According to DFT (PBE), InGaSeTe [Ima2] (+1.5% biaxial strain in the (001) plane) has a volume of 30 Å³ per atom.

At the DFT (PBEsol) level, Sn3C2Ge [P3m1] (at p = 12 GPa) shows a volume of 17 Å³ per atom.

According to DFT (PBEsol), Al2PAs [R3m] (+0.5% uniaxial strain along [0001]) has a volume of 22 Å³ per atom.

According to MACE-MPA-0 (machine-learned potential), cubic AlAs ((001) in-plane biaxial strain of -1%) has a volume of 23 Å³ per atom. In experiments on unstrained AlAs (F-43m), the volume is 22.67 Å³/atom (diffraction).

At the PBE+D3(BJ) level, B2NP [C2/m] (at p = 0.5 GPa) shows a volume of 12 Å³ per atom.

According to DFT (PBE), ZrSnO4 [Pc] has a volume of 12 Å³ per atom.

At the GFN1-xTB (tight binding) level, the Ru-Co compound Ru7Co [Amm2] shows a volume of 14 Å³ per atom.

According to MACE-MPA-0 (machine-learned potential), strontium zirconium titanium oxide (Sr2ZrTiO6) [P4mm] has a volume of 14 Å³ per atom.

According to PET-MAD-S 1.6 (machine-learned potential), B11 TiAg [P4/nmm] has a volume of 17 Å³ per atom. In experiments on TiAg (P4/mmm), the volume is 17.17 Å³/atom (diffraction).

At the SevenNet-0 (machine-learned potential) level, tin germanide (SnGe) [P63mc] shows a volume of 30 Å³ per atom.

At the DFT (PBEsol) level, HfW2CN2 [P3m1] (at p = 12 GPa) shows a volume of 10 Å³ per atom.

According to DFT (PBE), nickel oxide (NiO) [P42/mnm] has a volume of 12 Å³ per atom. In the lab, NiO (Fm-3m) shows a volume of 9.11 Å³/atom (diffraction).

At the DFT (PBEsol) level, Cs2AuPBr6 [P4/mmm] shows a volume of 30 Å³ per atom.

At the GFN1-xTB (tight binding) level, Sn2GeSi5 [Pm] ((100) in-plane biaxial strain of +4.5%) shows a volume of 26 Å³ per atom.

At the PET-MAD-S 1.6 (machine-learned potential) level, ZrNb2Si2Ge [Cmmm] (at p = 15 GPa) shows a volume of 15 Å³ per atom.

At the r2SCAN meta-GGA level, indium aluminum nitride (InAl3N4) [Cm] (+3% uniaxial deformation along [010]) shows a volume of 12 Å³ per atom.

According to DFT (PBE), strontium magnesium rhenium oxide (Sr2MgReO6) [Fm-3m] has a volume of 13 Å³ per atom. Experimentally, Sr2MgReO6 (I4/mmm) has a volume of 12.30 Å³/atom (diffraction).

According to PBE+D3, Hg2STe [P3m1] has a volume of 31 Å³ per atom.

At the GFN1-xTB (tight binding) level, WSe3 [P4/ncc] (remark: doubtful: it relaxed to a cell whose proportions differ from the given one's by over 8%) shows a volume of 26 Å³ per atom.

According to DFT (PBEsol), kyanite (Al2SiO5) [P-1] (+3% uniaxial strain along [001]) has a volume of 9 Å³ per atom. In the lab, unstrained Al2SiO5 (P-1) shows a volume of 9.14 Å³/atom (diffraction).

According to AM05, CdZnSi2O6 [R3] has a volume of 10 Å³ per atom.

At the PET-MAD-S 1.6 (machine-learned potential) level, CoGe2 [Cmce] (+0.5% uniaxial strain along [010]) shows a volume of 14 Å³ per atom.

According to DFT-LDA, HfTe2 [P-3m1] has a volume of 28 Å³ per atom.

At the DFT (PBEsol) level, TaSbS5 [I4mm] (at p = 20 GPa) shows a volume of 20 Å³ per atom.

According to PET-MAD-S 1.6 (machine-learned potential), TiAl3-type NbGa3 has a volume of 16 Å³ per atom. In the lab, NbGa3 (I4/mmm) shows a volume of 15.65 Å³/atom (293 K, diffraction).

According to r2SCAN meta-GGA, Y-123 (YBa2Cu3O7) ((001) in-plane biaxial strain of -0.5%) has a volume of 13 Å³ per atom. Experiment gives unstrained YBa2Cu3O7 (Pmmm) a volume of 13.24 Å³/atom (diffraction).

At the PET-OMAD-S (machine-learned potential) level, Lu2Zn17 [R-3m] shows a volume of 15 Å³ per atom. In experiments on Lu2Zn17 (R-3m), the volume is 15.85 Å³/atom (diffraction).

According to DFT (PBE), lead ruthenium niobium oxide (Pb2RuNbO6) [P4/mmm] ((001) in-plane biaxial strain of -2%) has a volume of 13 Å³ per atom.

According to DFT (PBE), ZrTaSiGe [Pmm2] (at 16 GPa) has a volume of 16 Å³ per atom.

At the DFT-LDA level, copper zinc oxide (CuZnO2) [P-4m2] ((001) in-plane biaxial strain of +3%) shows a volume of 11 Å³ per atom.

At the SevenNet-l3i5 (machine-learned potential) level, the Mn-Bi compound MnBi [P63/mmc] ((0001) in-plane biaxial strain of -1.2%) shows a volume of 23 Å³ per atom. As measured, unstrained MnBi (P63/mmc) has a volume of 24.50 Å³/atom (diffraction).

At the MACE-MPA-0 (machine-learned potential) level, scandium aluminum nitride (Sc2AlN3) [C2/c] shows a volume of 11 Å³ per atom.